Calculated properties

optB86b-vdW predicts that Ti3CrN4 (space group C2/m) has a density of states within about 0.2 eV of the Fermi level of 0.361 states/eV per atom, a spin polarisation near the Fermi level of -31.68 % and a largest spin moment on one atom of 1.479 μB.
PBE0 predicts that Cu2InAlO4 (space group P2/m) has a computed smallest direct gap of 3.409 eV.
DFT (PBEsol) predicts that GaVS4 (space group Cmmm) has a volume of 18.3 Å³ per atom.
r²SCAN+D3(BJ) predicts that GeI4 (space group P-43m) (on the lattice of SnI4) (remark: without LO-TO splitting) has a top optical phonon of 246 cm⁻¹.
DFT (LDA) gives alpha-tin monosulfide (space group Pnma) a shear modulus (Hill average) of 27.99 GPa, a Young's modulus (Hill average) of 70.60 GPa, a Poisson's ratio (Hill average) of 0.261, a longitudinal speed of sound in a polycrystal of 3.983 km/s and a transverse speed of sound in a polycrystal of 2.264 km/s. Experiment gives it a shear modulus of 23.1 GPa (at room temperature, from the speeds of sound, on a sintered polycrystal), a Young's modulus of 39.6 GPa (ultrasonic pulse echo), a Poisson's ratio of 0.251 (polycrystal, 97% dense, ultrasonic longitudinal and transverse speeds), a longitudinal speed of sound of 3715 m/s (ultrasonic pulse echo) and a transverse speed of sound of 1701 m/s (ultrasonic pulse echo).
GFN1-xTB (tight binding) gives Ge3Si7 (space group Imm2) a volume of 22.7 Å³ per atom.
DFT (LDA) predicts that GaGeSiO6 (space group P2) has a density of states within about 0.2 eV of the Fermi level of 0.875 states/eV per atom.
PBEsol+D3(BJ) gives In3SbS2Se4 (space group Cm) (remark: doubtful) a mean electron mass of 0.12 electron masses.
DFT (LDA) predicts that WMoTeSe3 (space group P1) has a computed smallest direct gap of 1.091 eV.
DFT (r2SCAN) gives fcc tungsten a volume of 16.3 Å³ per atom. In experiments on W (Im-3m), the volume is 15.85 Å³/atom (298 K, diffraction).
DFT (PBE) gives Nd2Fe13Co4B2 (space group C2/m) (remark: 4f levels left out) a computed gap between filled and empty bands at the mesh's k-points, which can be wider than the band gap (0 if under 0.1 eV) of 0.00 eV.
DFT (LDA) predicts that bismuth (space group P4/nmm) (at 4.5 GPa) has a volume of 30.4 Å³ per atom. Experiment gives Bi (R-3m) at ambient pressure a volume of 35.38 Å³/atom (diffraction).
rigid-ion Morse (force field) predicts that SnSi3O8 (space group Fmm2) has a volume of 20.4 Å³ per atom.
PET-OMat-S (machine-learned potential) predicts that Cs2Ba3Sr3 (space group R3m) has an elastic constant C11 of 14.93 GPa, an elastic constant C12 of 5.12 GPa, an elastic constant C13 of 2.79 GPa, an elastic constant C33 of 17.59 GPa and an elastic constant C44 of 2.59 GPa.
DFT (LDA) gives PdPt2NiSi2 (space group R-3m) an energy of formation of -0.39 eV per atom.
PBE+D3 predicts that Cd5S4Se (space group R3m) has a mean electron mass of 0.10 electron masses.
DFT (PBE) gives Ag2NiSn (space group Pm) (+2.4% biaxial strain in the (001) plane) a longest distance from Sn to its first shell of neighbours of 3.338 Å and a strain normal to the (001) plane of -2.349 %.
GW (G0W0@PBE) gives CdZnS2 (space group P3m1) (-3.6% uniaxial strain along [0001]) a computed smallest direct gap of 2.570 eV.
DFT (PBEsol) gives CSi11 (space group P3m1) an energy of formation of 0.16 eV per atom.
HSE06@PBE predicts that CaLaInO4 (space group I4mm) has a computed smallest direct gap of 5.117 eV.
DFT (LDA) predicts that Cr2SbTe2 (space group P63/mmc) has a volume of 22.5 Å³ per atom.
DFT (PBE) predicts that SrEuAl8 (space group Cmmm) (-3% biaxial strain in the (001) plane) has a lattice constant a of 6.038 Å, a lattice constant b of 10.90 Å, a lattice constant c of 6.390 Å, a density of 3.598 g/cm³, a mean distance to the nearest neighbour of 2.717 Å and a shortest distance from Eu to its first shell of neighbours of 3.270 Å.
PET-OMAD-S (machine-learned potential) predicts that Ge2Si3 (space group R-3m) (+4.5% biaxial strain in the (11-20) plane) has an energy relative to the unstrained cell of 41.54 meV/atom and a mean in-plane stress, positive in tension of 6.602 GPa.
PET-OMAD-S (machine-learned potential) gives NbSeTe (space group P3m1) (remark: doubtful: it includes the strain energy of another functional's geometry) an energy of formation of -0.66 eV per atom.